Experiment gives MnCO3 (R-3c) a bulk modulus of 107 GPa (calcite structure, powder, 300 K, high-pressure energy-dispersive XRD). r2SCANh, Reuss's bound, as under hydrostatic pressure gives rhodochrosite (manganese carbonate) (R-3c, rhombohedral) a bulk modulus of 109 GPa.
When InVO4 (Cmcm) is measured, the bulk modulus is 69 GPa (CrVO4-type). LDA predicts that orthorhombic indium vanadate has a bulk modulus of 86 GPa.
rVV10 gives trichromium silicide (Pm-3n, cubic) a bulk modulus of 247 GPa.
In the lab, AuAgTe4 (P2/c) shows a bulk modulus of 41.1 GPa (low-pressure monoclinic P2/c, single crystal, 300 K, high-pressure XRD). r2SCANh gives sylvanite AuAgTe4 a bulk modulus of 32 GPa.